MgPdCuGe (F-43m) was studied in SCAN, where its cell volume per atom equals 14.4 A^3/atom.

Within LDA, ScMnFe4 (F-43m) is found to have a magnetic moment per atom of 1.65 Bohr magnetons per atom.

Within r2SCAN, tetragonal AgAu₅Sn₂ (I4/mmm) is found to have a near-Fermi-level density of states (DOS, window half-width ≈ 0.2 eV) of 0.333 states/eV per atom.

orthorhombic CaLaNi₂Si₄ (Amm2) ((100)-plane biaxial strain: +3%) was studied in HSE06, where its theoretical E_gap equals 0.00 eV.

Measurements on unstrained CdSe (zinc blende, F-43m) find a density of 5.66 g/cm³. Within HSE06, zinc-blende CdSe (-1.5% strain applied along the [110] axis) is found to have a crystallographic density D_x of 5.509 g/cm3, an average distance from each atom to its closest neighbor of 2.654 Å, a min. Cd–1NN distance of 2.654 Å, a d_max from Cd to its first coordination shell of 2.658 Å and a mean transverse strain ε_trans of 0.512 %.

orthorhombic Li₃TaSe₂Te₂ (Cmm2) (+1.5% strain applied along the [010] axis) was studied in r2SCAN+D3(BJ), where its total (electronic + ionic) dielectric constant equals 4.6.

Within MACE-MPA-0 (machine-learned potential), tetragonal BaMg₂PtAu (I4mm) is found to have a bulk modulus K of 47 GPa.

tetragonal CaTiPt₂Al (I4̄m2) was studied in LDA, where its cell volume per atom equals 18.5 A^3/atom.

Within LDA, tetragonal Ag₂GaScS₄ (I4̄) is found to have a formation energy of -0.88 eV per atom.

Experimentally, unstrained YPtSb (F-43m) has a = 6.532 Å (powder). Within r2SCAN, cubic YPtSb (F4̄3m) (-2.25% strain applied along the [111] axis) is found to have an a of 6.565 Å, a crystallographic density D_x of 9.529 g/cm3, an average distance from each atom to its closest neighbor of 2.799 Å, a min. Y–1NN distance of 2.816 Å, a d_max from Y to its first coordination shell of 2.852 Å and a mean transverse strain ε_trans of 0.669 %.

Within LDA, Ti2PdNiZn2In2 (P-4m2) is found to have a near-Fermi-level density of states (DOS, window half-width ≈ 0.2 eV) of 0.521 states/eV per atom.

Within LDA, monoclinic Ti₃NbCo₄Ni₂Al₂ (Cm) is found to have a near-Fermi-level density of states (DOS, window half-width ≈ 0.4 eV) of 0.881 states/eV per atom.

Within PBEsol, hexagonal Zr₃C₂S (P6₃/mmc) is found to have an electrical resistivity at 300 K of 18.0 uOhm cm.

ScCu4Cd (F-43m) (+2.4% biaxial strain in the (110) plane, other dimensions held) was studied in PBEsol, where its near-Fermi-level density of states (DOS, window half-width ≈ 0.2 eV) equals 0.509 states/eV per atom, its strain energy equals 14.30 meV atom⁻¹ and its average in-plane stress (σ_xx + σ_yy)/2 (tensile > 0) equals 6.379 GPa.

ZrAuGe2 (P4/mmm) was studied in OFR2, where its cell volume per atom equals 17.5 A^3/atom.

monoclinic ScGaIn₂S₆ (Pm) was studied in r2SCAN (remark: without LO-TO splitting), where its maximum zone-center phonon frequency (no LO-TO splitting) equals 404 cm⁻¹.

Within HSE06, orthorhombic TaIrAu (Imm2) is found to have a near-Fermi-level density of states (DOS, window half-width ≈ 0.2 eV) of 0.370 states/eV per atom and a mean carrier speed at the Fermi energy of 5.889 10⁵ m/s.

Within WC, tetragonal Al₄NP₂As (P4̄m2) (remark: doubtful: it includes the strain energy of another functional's geometry) is found to have a formation energy of -0.59 eV per atom.

trigonal LiScSTe (P3m1) was studied in MACE-MPA-0 (machine-learned potential), where its min. optical phonon freq. at Γ (imag. as negative) equals 97.77 cm⁻¹.

In the lab, NaH2N (Fddd) shows a volume of 11.79 Å³/atom (diffraction). tetragonal NaH₂N (P4̄2₁m) was studied in rVV10, where its cell volume per atom equals 9.8 A^3/atom.

BeMg4Se5 (I-4) (on the lattice of BeCd4Se5) was studied in DD-r2SCANH, where its theoretical lowest direct band-gap energy E_dir equals 4.283 eV.

Within r2SCAN, monoclinic HfMoGe₄ (C2/m) (constrained to the NbMoGe₄ lattice) is found to have a near-Fermi-level density of states (DOS, window half-width ≈ 0.2 eV) of 0.286 states/eV per atom.

trigonal Cu₂Ga₂S₅ (P3̄m1) (constrained to the Mn₂Ga₂S₅ lattice) was studied in r2SCAN+rVV10 (remark: without LO-TO splitting), where its maximum zone-center phonon frequency (no LO-TO splitting) equals 412 cm⁻¹.

Within r2SCAN, Cs2TiF4Cl2 (C2/m) (at 2 GPa) is found to have a min. optical phonon freq. at Γ (imag. as negative) of 44.17 cm⁻¹.